Calculated properties

At the r²SCAN level, trigonal barium metatantalate in P-31m shows a hole mass (harmonic mean over directions) of 1.122 m_e.
At the mBEEF level, Heusler MnCo2Sn (shear strain of +3.38% between the [110] and [001] directions) shows a density of states within about 0.2 eV of the Fermi level of 0.526 states/eV per atom, a mean Fermi velocity of 4.230 10⁵ m/s, a spin polarisation near the Fermi level of 1.36 % and a largest spin moment on one atom of 3.520 μB. Experiment gives unstrained MnCo2Sn (L2_1, Fm-3m) an ordered moment of 4 μB (for Mn).
According to HSE06, MgZn3O4 in Cmmm (-1.2% uniaxial strain along [100]) has a calculated band gap of 3.19 eV. Measurements on MgZn3O4 (alloy, P63mc) find a band gap of 3.83 eV (film, optical absorption).
At the PET-OMat-S (machine-learned potential) level, orthorhombic La2ZnCu intermetallic in Amm2 shows a formation energy of -0.21 eV per atom.
At the r²SCAN level, tetragonal NbWCN in I41md shows a density of 11.67 g/cm³, a mean distance to the nearest neighbour of 2.110 Å, a lattice constant a of 4.372 Å, a lattice constant c of 9.014 Å and a mean distance from the Nb site to its 6 nearest neighbours of 2.199 Å.
According to PET-MAD-S 1.6 (machine-learned potential), Cu4ZnSn in F-43m has a formation energy of 0.02 eV per atom.
At the LDA level, ScGaAl3N5 in Imm2 shows a volume of 11.1 Å³ per atom.
At the HISS+SOC level, orthorhombic lanthanum rhodium antimonide La2Rh2Sb in Immm shows a calculated band gap of 0.00 eV.
At the Stillinger-Weber (force field) level, monoclinic mercury zinc selenide HgZn2Se3 in C2 shows a lowest optical phonon at the zone centre (negative if imaginary) of 42.09 cm⁻¹.
According to MACE-MPA-0 (machine-learned potential), VPt2 in Cmcm (remark: without LO-TO splitting) has a highest zone-center phonon frequency of 198 cm⁻¹.
According to PBEsol, orthorhombic barium disilicide (uniaxial [001] strain of +0.5%) has a lowest optical phonon at the zone centre (negative if imaginary) of 54.33 cm⁻¹.
According to r²SCAN, trigonal CaBiAsO6 in P312 ((11-20) biaxial strain, ε = +0.5%) has a volume of 13.2 Å³ per atom.
According to optB88-vdW, triclinic W2O2IBr3 in P1 has a density of states within about 0.2 eV of the Fermi level of 0.285 states/eV per atom.
At the r2SCAN+rVV10 level, Ge2S3Te in Pmn21 (on the lattice of Sn2S3Te) (remark: without LO-TO splitting) shows a highest zone-center phonon frequency of 320 cm⁻¹.
According to vdW-DF3-opt2, kesterite-type Cu2ZnGeTe4 (remark: without LO-TO splitting) has a highest zone-center phonon frequency of 209 cm⁻¹.
According to r2SCAN+SOC, hexagonal WPt5 intermetallic in P-62m (uniaxial strain ∥ [1-100]: +3%, transverse dimensions constant) has a density of states within about 0.2 eV of the Fermi level of 1.008 states/eV per atom, an energy relative to the unstrained cell of 16.19 meV/atom and a uniaxial stress, positive in tension of 10.64 GPa.
At the SCAN level, tetragonal magnesium mercury zinc telluride MgHg2Zn2Te5 in I-4m2 (remark: doubtful: it includes the strain energy of another functional's geometry) shows a formation energy of -0.44 eV per atom.
According to revTPSS, orthorhombic yttrium cobalt carbide YCoC2 in Amm2 has a density of states within about 0.2 eV of the Fermi level of 0.396 states/eV per atom and a mean Fermi velocity of 2.346 10⁵ m/s.
According to rVV10, HfSn2S5Se in Cm has a formation energy of -0.80 eV per atom.
At the HSE06 level, zircon-type gadolinium arsenate (shear strain of +2.25% between the [110] and [001] directions) shows a lowest optical phonon at the zone centre (negative if imaginary) of 99.72 cm⁻¹.
At the PET-OMat-S (machine-learned potential) level, monoclinic ordered Sn0.875Ge0.125 in Cm (external pressure of 6 GPa) shows a lowest optical phonon at the zone centre (negative if imaginary) of 14.31 cm⁻¹.
According to vdW-DF-cx, monoclinic rubidium ruthenium oxide Rb4RuO4 in C2/m (shear strain of +2.25% between the [100] and [010] directions) has a net magnetic moment of 0.22 μB per atom.
At the MACE-MPA-0 (machine-learned potential) level, orthorhombic Ca2Sn3 intermetallic in Immm shows a formation energy of -0.52 eV per atom.
According to evGW0@r2SCAN, rhombohedral BeZn3Se3Te in R3m has a calculated band gap of 2.23 eV.
At the HSE06 level, cubic InGeSb in P213 shows a density of states within about 0.4 eV of the Fermi level of 0.524 states/eV per atom.
According to LAK, rhombohedral cesium potassium indium chloride CsK2InCl6 in R3 (remark: doubtful) has a hole mass (harmonic mean over directions) of 5.274 m_e.
According to SG4, cubic cadmium lanthanum oxide CdLa3O in Pm-3m has a volume of 25.1 Å³ per atom.
According to PET-OMat-S (machine-learned potential), hexagonal LiICl2 in P63/mmc has a formation energy of -1.12 eV per atom.
At the SevenNet-l3i5 (machine-learned potential) level, tetragonal calcium rhodium nickel silicide CaRhNiSi2 in I-4m2 (uniaxial [110] strain of +1.2%) shows a volume of 16.3 Å³ per atom.
According to r²SCAN, tetragonal scandium palladium sulfide ScPd5S in P4/mmm has a resistivity at 300 K of 57.5 μΩ cm.
At the DD-RSH-CAM level, rhombohedral ordered Ge0.5Si0.5C in R3m shows a calculated band gap of 2.36 eV.
At the SevenNet-0 (machine-learned potential) level, stannite CuMn2InSe4 ((001) biaxial strain, ε = -1.5%) shows a lowest optical phonon at the zone centre (negative if imaginary) of 51.35 cm⁻¹.